{"compound": "Fe2PBr", "space_group": "R3m", "method": "SevenNet-l3i5 (machine-learned potential)", "shear modulus (Hill average) [GPa]": 22.13, "Young's modulus (Hill average) [GPa]": 59.32, "elastic constant C11 [GPa]": 145.8, "elastic constant C12 [GPa]": 111.1, "elastic constant C13 [GPa]": 18.51, "elastic constant C33 [GPa]": 64.86}
{"compound": "Ru5Co3Al8", "space_group": "Pmmm", "method": "r2SCAN", "remark": "doubtful: it includes the strain energy of another functional's geometry", "formation energy [eV per atom]": -0.66}
{"compound": "orthorhombic PdPtSi₂", "space_group": "Pmc2₁", "system": "shear strain of +4.5% between the [010] and [100] directions", "method": "PBE", "density of states within about 0.2 eV of the Fermi level [states/eV per atom]": 0.265, "energy relative to the unstrained cell [meV/atom]": 7.248, "shear stress [GPa]": 3.433}
{"compound": "TiSi3O8", "space_group": "P-4m2", "system": "+1% uniaxial strain along [001]", "method": "r2SCAN", "remark": "doubtful", "electron effective mass [electron masses]": 3.69}
{"compound": "gray antimony (Sb)", "measured": "volume = 29.99 Å³/atom (78 K, diffraction)", "method": "LDA", "volume [Å³ per atom]": 29.8}
{"compound": "wurtzite ZnSe", "space_group": "P63mc", "system": "+1% biaxial strain in the (0001) plane", "method": "vdW-DF-cx", "energy relative to the unstrained cell [meV/atom]": 1.783, "mean in-plane stress, positive in tension [GPa]": 1.083}
{"compound": "orthorhombic ordered Ba₀.₅Ca₀.₅TiO₃", "space_group": "Imm2", "method": "PBE", "calculated band gap [eV]": 2.52}
{"compound": "tetragonal HgMn₂Te₃", "space_group": "I-4m2", "system": "AFM stacking of FM (110) layers", "method": "PBEsol", "largest spin moment on one atom [μB]": 4.018, "energy relative to the ferromagnetic start [meV per Mn atom]": -178.4}
{"compound": "tetragonal HfNbO₈Ti₂", "space_group": "P422", "system": "(100) in-plane biaxial strain of -2.4%", "method": "PBEsol", "calculated band gap [eV]": 0.00}
{"compound": "PtSe2", "system": "sheet, on the lattice of PtS2", "method": "HSE06@PBE", "calculated band gap [eV]": 1.51}
{"compound": "lead-tin yellow type I (O₄Pb₂Sn)", "space_group": "P4₂/mbc", "method": "HSE06@PBE", "calculated band gap [eV]": 3.11}
{"compound": "orthorhombic Ga₂N₅Sc₂Y", "space_group": "Imm2", "method": "PBEsol", "electron effective mass [electron masses]": 0.29}
{"compound": "wurtzite AlSb", "space_group": "P6₃mc", "measured": "AlSb (cubic, F-43m): density = 4.26 g/cm³ (298 K)", "method": "PBE", "density [g/cm³]": 4.098, "mean distance to the nearest neighbour [Å]": 2.692, "lattice constant a [Å]": 4.389, "lattice constant c [Å]": 7.227, "mean distance from the Sb site to its 4 nearest neighbours [Å]": 2.695}
{"compound": "Hf2Sn2Se3S5", "space_group": "Cm", "system": "+4.5% shear strain between [010] and [100]", "method": "optB88-vdW", "energy relative to the unstrained cell [meV/atom]": 4.118, "shear stress [GPa]": 1.155}
{"compound": "trigonal Ag₅F₆Li", "space_group": "P-3m1", "system": "(0001) in-plane biaxial strain of -3%", "method": "PET-MAD-S 1.6 (machine-learned potential)", "volume [Å³ per atom]": 12.7}
{"compound": "orthorhombic FeMn₂Ni₄Pt", "space_group": "Pmm2", "system": "(010) in-plane biaxial strain of -3%", "method": "PBEsol", "longest distance from Fe to its first shell of neighbours [Å]": 2.583, "strain normal to the (010) plane [%]": 3.513}
{"compound": "wurtzite CdS", "measured": "volume = 25.12 Å³/atom (diffraction)", "method": "MACE-MPA-0 (machine-learned potential)", "volume [Å³ per atom]": 26.3}
{"compound": "trigonal Au₅CuSn₆", "space_group": "P-3m1", "system": "(0001) in-plane biaxial strain of +0.8%", "method": "r2SCAN", "volume [Å³ per atom]": 22.4}
{"compound": "Ca2CdSnCl8", "space_group": "P4mm", "system": "at 3 GPa", "method": "LDA", "calculated band gap [eV]": 1.27}
{"compound": "tetragonal ordered W₀.₇₅Mo₀.₂₅O₃", "space_group": "I4mm", "system": "+0.8% uniaxial deformation along [001]", "method": "PET-OMat-S (machine-learned potential)", "energy relative to the unstrained cell [meV/atom]": 0.504, "uniaxial stress, positive in tension [GPa]": 1.333}
{"compound": "Cd6S5Se", "space_group": "P3m1", "system": "+1.6% biaxial strain in the (10-10) plane", "method": "GLLB-SC", "hole mass (harmonic mean over directions) [m_e]": 0.475}
{"compound": "Sn3SSe5", "space_group": "R3", "system": "+1.5% biaxial strain in the (0001) plane", "method": "PBE+D3", "hole mass (harmonic mean over directions) [m_e]": 0.525, "energy relative to the unstrained cell [meV/atom]": 4.017, "mean in-plane stress, positive in tension [GPa]": 1.537}
{"compound": "cubic CsF₃Hf", "space_group": "Pm-3m", "method": "LDA", "density of states within about 0.2 eV of the Fermi level [states/eV per atom]": 0.750}
{"compound": "monoclinic NiSbTe₄", "space_group": "P2/m", "method": "LDA (VWN)", "density of states within about 0.2 eV of the Fermi level [states/eV per atom]": 0.596}
{"compound": "hexagonal BeP₂SY₂", "space_group": "P-6m2", "method": "LDA", "electron effective mass [electron masses]": 0.59}
{"compound": "SnSi4C5", "space_group": "P3m1", "system": "-1.2% biaxial strain in the (0001) plane", "method": "GW (G0W0@PBE)", "calculated band gap [eV]": 1.20}
{"compound": "K2PdAgF6", "space_group": "Fm-3m", "method": "rev-vdW-DF2", "remark": "doubtful: it includes the strain energy of another functional's geometry", "formation energy [eV per atom]": -1.98}
{"compound": "tetragonal HfMg₂O₆Sn", "space_group": "P4/mmm", "method": "PBEsol", "remark": "doubtful", "hole mass (harmonic mean over directions) [m_e]": 1.763}
{"compound": "trigonal AlBGaN₃", "space_group": "P3m1", "system": "at a pressure of 10 GPa", "method": "HSE06", "calculated smallest direct gap [eV]": 5.027}
{"compound": "rhombohedral AlInO₃", "space_group": "R32", "method": "PBE", "lowest optical phonon at the zone centre (negative if imaginary) [cm⁻¹]": 142.8, "mean electronic relative permittivity": 4.165, "long-wavelength refractive index (mean over directions)": 2.041, "birefringence (extraordinary less ordinary index)": -0.077}
{"compound": "Sr2AlTaO6", "space_group": "P4/mmm", "method": "PBEsol", "lattice constant a [Å]": 3.921, "lattice constant c [Å]": 7.792, "density [g/cm³]": 6.641, "mean distance to the nearest neighbour [Å]": 2.078, "shortest distance from Sr to its first shell of neighbours [Å]": 2.583, "longest distance from Sr to its first shell of neighbours [Å]": 2.958}
{"compound": "PtNi3Si4", "space_group": "Pm", "system": "+1% biaxial strain in the (001) plane", "method": "LDA", "calculated band gap [eV]": 0.00}